Computed values

At the r2SCAN+D3(BJ) level, magnesium metasilicate [Ibam, orthorhombic] shows a hole conductivity effective mass (directional harmonic mean) of 2.147 m_0.
According to PBEsol, Zr2MoIn [P4/mmm, tetragonal] has an elastic constant C13 of 100.2 GPa, an elastic constant C33 of 145.2 GPa, an elastic constant C44 of 47.26 GPa, an orientationally averaged unscreened plasma frequency of 4.061 eV, an ωp (basal plane) of 4.300 eV and an intraband plasma energy for polarisation parallel to the c axis of 3.535 eV.
According to rVV10, Zr4S5Te3 [P3m1, trigonal] has a B0 of 34 GPa.
At the mBJ level, Li2SnGeS4 [Cm, monoclinic] shows an average electron effective mass of 0.63 m_0.
According to revTPSS, ZnLaPtAu [R3m, rhombohedral] has a heat of formation of -0.70 eV/atom.
At the r2SCAN level, Nb3C2 [P-3m1, trigonal] shows a ρ of 7.684 g/cm^3, an average nearest-neighbor distance of 2.174 Å, a lattice constant a of 3.165 Å, a lattice constant c of 7.539 Å and an average first-shell bond length around the Nb site of 2.207 Å.
According to PET-MAD-S 1.6 (machine-learned potential), BaGa6 [P4/mmm, tetragonal] has a G_VRH of 27.11 GPa, an aggregate Young's modulus Y (VRH) of 68.77 GPa, an elastic constant C11 of 85.18 GPa, an elastic constant C12 of 22.47 GPa, an elastic constant C13 of 29.17 GPa and an elastic constant C33 of 120.8 GPa.
At the r2SCAN level, BaAuInGe2 [I-4m2, tetragonal] (with the lattice vectors of BaAuAgGe2) shows an average nearest-neighbor distance of 2.779 Å and an average of the 4 shortest interatomic distances from the In site of 2.717 Å.
At the DD-r2SCANH level, SrSiTeO6 [P-6c2, hexagonal] shows a computed minimum direct energy gap of 7.379 eV.
According to PET-OMat-S (machine-learned potential), anti-NiAs-type niobium nitride (biaxially strained by +0.5% in the (11-20) plane) (remark: without LO-TO splitting) has a highest-frequency Γ mode without LO–TO splitting of 636 cm⁻¹.
According to LDA, Ge3C [P3m1] has an electronic DOS in a window of about ±0.2 eV centered on the Fermi energy of 0.205 states/eV per atom, a ⟨vF⟩ of 4.714 10⁵ m/s, a G_VRH of 59.67 GPa, an aggregate Young's modulus Y (VRH) of 150.2 GPa, an elastic constant C11 of 166.4 GPa and an elastic constant C12 of 66.90 GPa.
At the r2SCAN+D3(BJ) level, KC2S2 [I4/mmm, tetragonal] shows an average electron effective mass of 1.48 m_0.
According to HSE06, SrCaAu2Ga2 [P-3m1, trigonal] (+1.5% [1-100] uniaxial strain) has a lowest zone-center optical phonon frequency (negative if imaginary) of 57.40 cm⁻¹.
According to r2SCAN, YScIn6 [P4/mmm, tetragonal] has a mean atomic volume of 24.0 Å^3/atom.
At the r2SCAN level, Au2HgSiSSe3 [Cm] (on the lattice of Ag2HgSiSSe3) (remark: without LO-TO splitting) shows a highest-frequency Γ mode without LO–TO splitting of 476 cm⁻¹.
According to r2SCAN, MoVC [Cmmm, orthorhombic] has a mean atomic volume of 11.8 Å^3/atom.
At the SCAN level, ZrNbP2 [R3m, rhombohedral] shows a mean atomic volume of 17.2 Å^3/atom.
According to SCAN, Cu2ThBr6 [P-31m] (remark: doubtful) has an average electron effective mass of 0.52 m_0.
At the WC level, zincblende magnesium selenide (biaxially strained by -2.25% in the (110) plane) shows a mean atomic volume of 25.6 Å^3/atom.
According to PBEsol, Ta3TiC4 [Pmmm, orthorhombic] has a mean atomic volume of 10.7 Å^3/atom.
At the vdW-DF3-opt1 level, HgCd3S2Se2 [R3m, rhombohedral] shows an electronic DOS in a window of about ±0.2 eV centered on the Fermi energy of 0.373 states/eV per atom.
At the PET-OMAD-S (machine-learned potential) level, B2CTe [I-42d] (remark: without LO-TO splitting) shows a highest-frequency Γ mode without LO–TO splitting of 864 cm⁻¹.
According to BEEF-vdW, Mg3Au2Ag [P4/mmm] has a heat of formation of -0.46 eV/atom.
According to OFR2, niobium pentoxide [Pmmn, orthorhombic] (remark: doubtful: it includes the strain energy of another functional's geometry) has a heat of formation of -2.75 eV/atom. In the lab, Nb2O5 (phase not stated) shows a formation enthalpy of -455.2 kcal/mol, or -2.82 eV/atom (298 K, combustion calorimetry).
According to PBEsol+D3, Ca3Zn3BiAs2H3 [R3, rhombohedral] has a mean atomic volume of 17.3 Å^3/atom.
At the r2SCAN level, tetragonal magnesium hydride (pressurized to 1.5 GPa) shows a G_VRH of 39.57 GPa, an aggregate Young's modulus Y (VRH) of 97.13 GPa, an elastic constant C11 of 82.87 GPa, an elastic constant C12 of 45.68 GPa and an elastic constant C13 of 34.15 GPa.
According to r2SCAN, OsSbS [P21/c] has an average of the 3 shortest interatomic distances from the Os site of 2.364 Å.
According to vdW-DF-cx, cesium nitrate [R32, rhombohedral] has a lowest zone-center optical phonon frequency (negative if imaginary) of -74.45 cm⁻¹.
At the SOGGA level, Mo4N3 [R-3m] shows a mean atomic volume of 10.6 Å^3/atom.
According to WC, TiIrGe [P-6m2] (+0.75% uniaxial strain along [0001]) has an electronic DOS in a window of about ±0.2 eV centered on the Fermi energy of 0.704 states/eV per atom and a ⟨vF⟩ of 3.991 10⁵ m/s.
According to PBEsol, α-tin monosulfide (pressurized to 4.5 GPa) has a mean atomic volume of 21.4 Å^3/atom. In experiments on SnS (Pnma) at ambient pressure, the volume is 24.19 Å³/atom (diffraction).
According to r2SCAN, ScCuSi [P63/mmc, hexagonal] (+1.6% biaxial strain parallel to (0001), zero out-of-plane strain) has an electronic DOS in a window of about ±0.2 eV centered on the Fermi energy of 0.387 states/eV per atom, a ΔE vs. the undeformed cell of 7.964 meV per atom and a ⟨σ∥⟩ (tension positive) of 4.905 GPa.